{"formula": "PbSnSe2Te", "case": "two-dimensional structure", "xc": "HSE06 hybrid DFT", "computed energy gap [eV]": 0.00}
{"formula": "Cu2O", "sg": "Pn-3m", "xc": "PET-MAD-S 1.6 (machine-learned potential)", "mean atomic volume [Å^3/atom]": 12.7, "experimental value": "volume = 12.97 Å³/atom (diffraction)"}
{"formula": "TiVSi4", "sg": "No. 22", "case": "+2% biaxial strain parallel to (100)", "xc": "r2SCAN meta-GGA", "cell parameter a [Å]": 4.636, "unit cell dimension b [Å]": 8.253, "cell length c [Å]": 8.574, "theoretical density [g/cc]": 4.275, "nearest-neighbor distance averaged over all atoms [Å]": 2.518, "minimum first-shell distance around Si [Å]": 2.502}
{"formula": "rutile SnO2", "case": "+2% biaxial strain parallel to (001)", "xc": "rigid-ion Morse (force field)", "mean atomic volume [Å^3/atom]": 12.3, "experimental value": "unstrained SnO2 (P42/mnm): volume = 11.92 Å³/atom (diffraction)"}
{"formula": "Pb8SSe7", "sg": "No. 38", "case": "+1% [100] uniaxial strain", "xc": "GFN1-xTB (tight binding)", "E_strained − E_unstrained [meV per atom]": 2.218, "stress along the uniaxial loading direction (positive for tension) [GPa]": 2.689}
{"formula": "Ba2AlTaO6", "sg": "No. 123", "case": "+1.8% shear, axes [100] and [001]", "xc": "HSE06@PBE", "computed minimum direct band gap [eV]": 3.156}
{"formula": "Pb2MgMoO6", "sg": "No. 87", "case": "-1% biaxial strain parallel to (001)", "xc": "DFT (PBE)", "average electron effective mass [m₀]": 1.02}
{"formula": "TaNO", "sg": "No. 12", "case": "+1.6% [001] uniaxial strain", "xc": "DFT (PBEsol)", "cell parameter a [Å]": 13.03, "unit cell dimension b [Å]": 3.856, "cell length c [Å]": 6.806, "theoretical density [g/cc]": 8.648, "nearest-neighbor distance averaged over all atoms [Å]": 1.950, "minimum first-shell distance around N [Å]": 1.915, "experimental value": "TaNO (C2/m): a = 12.931, b = 3.874, c = 6.698 Å (powder X-ray diffraction, on the paper's own axes)"}
{"formula": "TeSMo2O12", "sg": "No. 107", "xc": "DFT (PBE)", "ΔEf [eV atom⁻¹]": -1.20}
{"formula": "PtRh2Ni3Al6", "sg": "No. 25", "xc": "DFT (PBEsol)", "longest Rh–X distance (X = first-shell neighbor) [Å]": 3.052}
{"formula": "BaSrHfSnO6", "sg": "No. 216", "case": "under uniaxial strain of +1.5% in the [110] direction, other dimensions fixed", "xc": "PET-OMat-S (machine-learned potential)", "E_strained − E_unstrained [meV per atom]": 2.670, "stress along the uniaxial loading direction (positive for tension) [GPa]": 3.886}
{"formula": "SrCo4BiO7", "sg": "No. 36", "xc": "PBE+U", "cell parameter a [Å]": 6.384, "unit cell dimension b [Å]": 11.06, "cell length c [Å]": 10.55}